{"formula": "MnNiZn", "sg": "Cmcm", "xc": "r2SCAN, at 300 K with vibrations", "V(300 K) from r2SCAN with phonon contributions [Å^3/atom]": 12.65}
{"formula": "Fe2Ni", "sg": "Cmcm", "xc": "r2SCAN, at 300 K with vibrations", "V(300 K) from r2SCAN with phonon contributions [Å^3/atom]": 11.69}
{"formula": "MgZn2-type DyMg2", "xc": "r2SCAN, at 300 K with vibrations", "V(300 K) from r2SCAN with phonon contributions [Å^3/atom]": 26.14, "experimental value": "volume 25.53 Å³/atom (diffraction)"}
{"formula": "NaN3", "sg": "Pa-3", "xc": "r2SCAN, at 300 K with vibrations", "V(300 K) from r2SCAN with phonon contributions [Å^3/atom]": 14.30}
{"formula": "BaEuF4", "sg": "I4_1/amd", "xc": "r2SCAN, at 300 K with vibrations", "V(300 K) from r2SCAN with phonon contributions [Å^3/atom]": 18.33}
{"formula": "TiIrSbO6", "sg": "P4_2nm", "xc": "r2SCAN, at 300 K with vibrations", "V(300 K) from r2SCAN with phonon contributions [Å^3/atom]": 11.13}
{"formula": "YCoC", "sg": "P4_2/mmc", "xc": "r2SCAN, at 300 K with vibrations", "V(300 K) from r2SCAN with phonon contributions [Å^3/atom]": 15.42}
{"formula": "CrNiSb2", "sg": "P-3m1", "xc": "r2SCAN, at 300 K with vibrations", "V(300 K) from r2SCAN with phonon contributions [Å^3/atom]": 19.47}
{"formula": "BeHfO3", "sg": "R-3c", "xc": "r2SCAN, at 300 K with vibrations", "V(300 K) from r2SCAN with phonon contributions [Å^3/atom]": 10.52}
{"formula": "Hf2ZrO3", "sg": "P-62m", "xc": "r2SCAN, at 300 K with vibrations", "V(300 K) from r2SCAN with phonon contributions [Å^3/atom]": 12.65}
{"formula": "Sc2IrO6", "sg": "P4_2/mnm", "xc": "r2SCAN, at 300 K with vibrations", "V(300 K) from r2SCAN with phonon contributions [Å^3/atom]": 11.77}
{"formula": "YBO3", "sg": "R-3c", "xc": "r2SCAN, at 300 K with vibrations", "V(300 K) from r2SCAN with phonon contributions [Å^3/atom]": 11.96, "experimental value": "YBO3 (Cmcm): volume 10.89 Å³/atom (diffraction)"}
{"formula": "HfO2", "sg": "Pbcn", "xc": "r2SCAN, at 300 K with vibrations", "V(300 K) from r2SCAN with phonon contributions [Å^3/atom]": 12.33, "experimental value": "HfO2 (P21/c): volume 11.53 Å³/atom (diffraction)"}
{"formula": "Y3RuO6", "sg": "R-3", "xc": "r2SCAN, at 300 K with vibrations", "V(300 K) from r2SCAN with phonon contributions [Å^3/atom]": 13.17}
{"formula": "NaSrBi", "sg": "P-62m", "xc": "r2SCAN, at 300 K with vibrations", "V(300 K) from r2SCAN with phonon contributions [Å^3/atom]": 34.20}
{"formula": "PaNiC2", "sg": "P4/nmm", "xc": "r2SCAN, at 300 K with vibrations", "V(300 K) from r2SCAN with phonon contributions [Å^3/atom]": 11.73}
{"formula": "ZnPt2O3", "sg": "I-4m2", "xc": "r2SCAN, at 300 K with vibrations", "V(300 K) from r2SCAN with phonon contributions [Å^3/atom]": 12.65}
{"formula": "AgSc2AsTe2", "sg": "R-3m", "xc": "r2SCAN+rVV10, at 300 K with vibrations", "V(300 K) from r2SCAN with phonon contributions [Å^3/atom]": 24.25}
{"formula": "Lu2ZrO5", "sg": "Cmcm", "xc": "r2SCAN, at 300 K with vibrations", "V(300 K) from r2SCAN with phonon contributions [Å^3/atom]": 15.05}
{"formula": "YTa3N6", "sg": "P2_1/m", "xc": "r2SCAN, at 300 K with vibrations", "V(300 K) from r2SCAN with phonon contributions [Å^3/atom]": 11.47}
{"formula": "PdAg", "sg": "P6_3/mmc", "xc": "r2SCAN, at 300 K with vibrations", "V(300 K) from r2SCAN with phonon contributions [Å^3/atom]": 16.20}
{"formula": "NaC4", "sg": "Immm", "xc": "r2SCAN+rVV10, at 300 K with vibrations", "V(300 K) from r2SCAN with phonon contributions [Å^3/atom]": 15.93}
{"formula": "Sc3Ni2Os4", "sg": "C2/m", "xc": "r2SCAN, at 300 K with vibrations", "V(300 K) from r2SCAN with phonon contributions [Å^3/atom]": 15.65}
{"formula": "NiS", "sg": "Fm-3m", "xc": "r2SCAN, at 300 K with vibrations", "V(300 K) from r2SCAN with phonon contributions [Å^3/atom]": 14.23, "experimental value": "NiS (R3m): volume 14.02 Å³/atom (diffraction)"}